At the PET-OMAD-S (machine-learned potential) level, wurtzite AlN (at a pressure of 10 GPa) (remark: without LO-TO splitting) shows a highest optical phonon frequency at Γ of 749 cm^-1. In the lab, AlN (F-43m) shows a highest zone-centre phonon of 646 cm⁻¹ (film, infrared spectroscopic ellipsometry).
At the PBE0 level, c-BAs (at a pressure of 8 GPa) shows a calculated min. direct gap of 4.942 eV. Measurements on BAs (F-43m) at ambient pressure find a smallest direct gap of 4.12 eV (298 K, ellipsometry).